Computed values

Crystal; Symmetry; System; Functional; Remark; Volume [Å³/atom]; experiment
TaLaBa2O6; R-3; -1.2% equibiaxial strain in (10-10); DFT-PBEsol; -; 16; -
Bi2SnSr2; Cmc21; -; r2SCAN0; -; 36; -
In2AlN3; P3m1; -1.5% uniaxial strain along [0001]; DFT-PBEsol; -; 14; -
ZnCs2Cl2F3; Cmmm; -; DFT-r2SCAN; -; 23; -
Ca3MgCuAg; I4/mmm; -; DFT (LDA); -; 24; -
CuP; Cmcm; -; DFT-PBEsol; -; 15; -
Na2H4O2BrI; Pmm2; -; DFT-r2SCAN; -; 17; -
3R-WS2; R3m; -1.2% equibiaxial strain in (0001); r2SCAN+D3(BJ); -; 18; unstrained WS2 (R3m): volume = 17.74 Å³/atom (diffraction)
ZrTa2C2Si; I4mm; -; DFT-PBEsol; -; 14; -
BiCdP; I212121; -; DFT-r2SCAN; -; 28; -
Al2GaPN2; P3m1; -; DFT-PBEsol; -; 13; -
ordered CdS0.75Te0.25; Pm; -; DFT (LDA); -; 26; -
InPdPtSc; F-43m; -; rev-vdW-DF2; -; 18; -
GaInPSb; R3m; -; DFT-r2SCAN; -; 27; -
TaMoSi4C6; P3m1; -; DFT-PBEsol; -; 11; -
Ga3PdIr2; P4/mmm; -; DFT-HSE06; -; 14; -
HfTeHBr; R3m; -; vdW-DF3-opt1; -; 21; -
zinc-blende HgSe; F-43m; -1% equibiaxial strain in (110); TPSSh; -; 30; unstrained HgSe (F-43m): volume = 27.98 Å³/atom (diffraction)
ordered Ga0.625In0.375P; P3m1; -; DFT-r2SCAN; -; 22; -
β-CdAg2I4; I-42m; -; HISS; -; 39; -
WMoRh2; P4/mmm; -; DFT-HSE06; -; 14; -
Po3Se4S2; P1; -; HSE06+D3(BJ); -; 26; -
VZn2AcN4; I-42m; under uniaxial strain of -1% in the [001] direction; r2SCAN+rVV10+SOC; -; 13; -
MnZnP; P4/nmm; -; DFT (LDA); doubtful: it relaxed to a cell whose proportions differ from the given one's by over 8%; 13; -